Formula, Space group, Case, experiment, Functional, Remark, Result
BaGdAuSe3, No. 63, -, -, HISS, "doubtful: the step to a band edge, which was taken from another method's bands, may not hold here", calculated widest gap in the density of states around EF 2.200 eV; calculated occupied-unoccupied gap 2.200 eV
MnS2, -, sheet, -, HSEsol, -, calculated widest gap in the density of states around EF 0.773 eV; calculated occupied-unoccupied gap 0.773 eV; max. atomic spin moment ms 3.346 μB
KFeSe2, No. 15, "Mn replacing Fe, 1 out of 8", -, HSE06 hybrid DFT, -, calculated widest gap in the density of states around EF 1.193 eV; calculated occupied-unoccupied gap 0.566 eV; total spin moment per cell 1 μB; max. atomic spin moment ms 3.847 μB
8H-ZnS, P63mc, "F substituting for S (site 3 of 4), 4.17% F", "undoped ZnS (8H, P63mc): band gap = 3.83 eV", HSE06 hybrid DFT, -, calculated widest gap in the density of states around EF 2.271 eV; calculated occupied-unoccupied gap 0.000 eV
CdIn2O4, No. 141, "Y replacing In, 1 out of 8", -, GGA-PBEsol, -, calculated widest gap in the density of states around EF 1.151 eV; calculated occupied-unoccupied gap 1.151 eV
Pb5SnS6, No. 12, "neutral interstitial Sn, 36-site supercell", -, DD-RSH-CAM, -, calculated widest gap in the density of states around EF 0.357 eV; calculated occupied-unoccupied gap 0.357 eV
ScInZnSe3, No. 11, -, -, DD-RSH-CAM, -, calculated widest gap in the density of states around EF 1.638 eV; calculated occupied-unoccupied gap 1.638 eV
AgAlSnSe4, I-4, -, AgAlSnSe4 (tetragonal): band gap = 1.85 eV, HSE06 hybrid DFT, -, calculated widest gap in the density of states around EF 2.154 eV; calculated occupied-unoccupied gap 2.154 eV
zincblende GaN, No. 216, -, "band gap = 3.3 eV (zincblende, 0 K)", DD-RSH-CAM, -, calculated widest gap in the density of states around EF 3.491 eV; calculated occupied-unoccupied gap 3.491 eV
sodalite-type Mg4P6N12S, -, "Ag replacing Mg, 25% Ag-doped", -, HSE06 hybrid DFT, -, calculated widest gap in the density of states around EF 5.070 eV; calculated occupied-unoccupied gap 0.000 eV; total spin moment per cell 1 μB; max. atomic spin moment ms 0.247 μB
BaSe3, Pc, "neutral Se vacancy (site 2 of 3), 32-atom cell", "undoped BaSe3 (P-421m): band gap = 1.6 eV (powder, optical absorption edge)", GW (G0W0@PBEsol), -, calculated widest gap in the density of states around EF 1.520 eV; calculated occupied-unoccupied gap 1.520 eV
Cd5Zn3S3Se5, No. 156, -, -, optB88-vdW, -, calculated widest gap in the density of states around EF 0.346 eV; calculated occupied-unoccupied gap 0.346 eV
In5P3AsSb, No. 8, "neutral O at an interstitial site, 30-site supercell", -, HISS, -, calculated widest gap in the density of states around EF 1.103 eV; calculated occupied-unoccupied gap 1.103 eV
SnGeSSe3, No. 156, "neutral S-on-Sn antisite defect (next to 3 S and 3 Se), 36-site supercell", -, HSE06+D3(BJ), -, calculated widest gap in the density of states around EF 0.728 eV; calculated occupied-unoccupied gap 0.728 eV
MgSnO2, Fmm2, "neutral O vacancy (site 2 of 2), 36-atom cell", -, HSE06 hybrid DFT, -, calculated widest gap in the density of states around EF 1.998 eV; calculated occupied-unoccupied gap 1.998 eV
K2CdAsH, No. 11, "Ga replacing Cd, 1 out of 8", -, HSE06 hybrid DFT, "doubtful: the k-mesh, or the interpolation on it, may be too coarse", calculated widest gap in the density of states around EF 1.376 eV; total spin moment per cell 1 μB; max. atomic spin moment ms 0.119 μB
LiMoS2, No. 2, -, -, HSE06 hybrid DFT, -, calculated widest gap in the density of states around EF 1.622 eV; calculated occupied-unoccupied gap 1.622 eV
TiSi2-type RuAl2, -, "In replacing Al, 1 out of 32", "undoped RuAl2 (Fddd): band gap = 0.3 eV (polycrystal, 95% dense, Arrhenius fit of resistivity above 500 K)", HSE06 hybrid DFT, -, calculated widest gap in the density of states around EF 0.563 eV; calculated occupied-unoccupied gap 0.563 eV
NaTl2MnCl6, No. 87, "neutral interstitial Tl, 30-site supercell", -, HSE06 hybrid DFT, -, calculated widest gap in the density of states around EF 1.806 eV; calculated occupied-unoccupied gap 0.809 eV; total spin moment per cell 13 μB; max. atomic spin moment ms 4.530 μB
AuPS2, -, "neutral P vacancy in a sheet, 32-atom cell", -, HSE06 hybrid DFT, -, calculated widest gap in the density of states around EF 1.314 eV; calculated occupied-unoccupied gap 0.794 eV; total spin moment per cell 1 μB; max. atomic spin moment ms 0.255 μB
Mo3S5Se, No. 156, "neutral Mo-on-S antisite defect (site 3 of 5), 36-site supercell", -, DD-RSH-CAM, -, calculated widest gap in the density of states around EF 0.437 eV; calculated occupied-unoccupied gap 0.437 eV; total spin moment per cell 2 μB; max. atomic spin moment ms 2.263 μB
Ag2ZnSiO4, Pc, "Ru substituting for Ag (site 2 of 2), 25% Ru", -, HSE06 hybrid DFT, -, calculated widest gap in the density of states around EF 1.715 eV; calculated occupied-unoccupied gap 1.715 eV; total spin moment per cell 3 μB; max. atomic spin moment ms 2.068 μB
scheelite-type ScVO4, No. 88, "La replacing vanadium, 1 out of 8", "undoped ScVO4 (I41/amd): optical gap = 3.49 eV (77 K, lowest band of the luminescence excitation spectrum)", PBE0, -, calculated widest gap in the density of states around EF 2.716 eV; total spin moment per cell 2 μB; max. atomic spin moment ms 0.367 μB
SnSi11, C222, "neutral Sn-on-Si antisite (site 2 of 5), 48-atom cell", -, r2SCAN0, -, calculated widest gap in the density of states around EF 1.769 eV; calculated occupied-unoccupied gap 1.769 eV